Computed values

r2SCAN predicts that ordered Ag₂Si₀.₅Ge₀.₅Se₃ (Cm) has an atomic volume of 25.2 Å³ per atom.
LDA gives ordered Na₁.₅Li₀.₅SrO₂ (Cm) ((100) plane strained biaxially by +2%, remaining dimensions unchanged) a theoretical Eg of 2.64 eV.
When unstrained PtTe (ZrCl-type rhombohedral, R-3m) is measured, a = 3.961, c = 19.815 Å (200 K, hexagonal setting, single crystal x-ray diffraction). r2SCAN+D3(BJ) predicts that PtTe (R3̄m) (under biaxial strain of -1.6% in the (0001) plane) has a lattice parameter a of 3.892 Å, a cell parameter along the c axis of 20.64 Å, a density of 11.87 g cm⁻³, a mean nearest-neighbor separation of 2.586 Å, a shortest Pt nearest-neighbour distance of 2.586 Å and a longest Pt–X distance (X = first-shell neighbor) of 2.714 Å.
Experimentally, NbAs (I41md) has a highest zone-centre phonon of 275 cm⁻¹ (body-centred tetragonal, non-centrosymmetric (C4v), single crystal, 300 K, Raman spectroscopy). PBEsol predicts that niobium arsenide (NbAs) (I4₁md) (remark: without LO-TO splitting) has a maximum zone-center phonon frequency (no LO-TO splitting) of 272 cm⁻¹.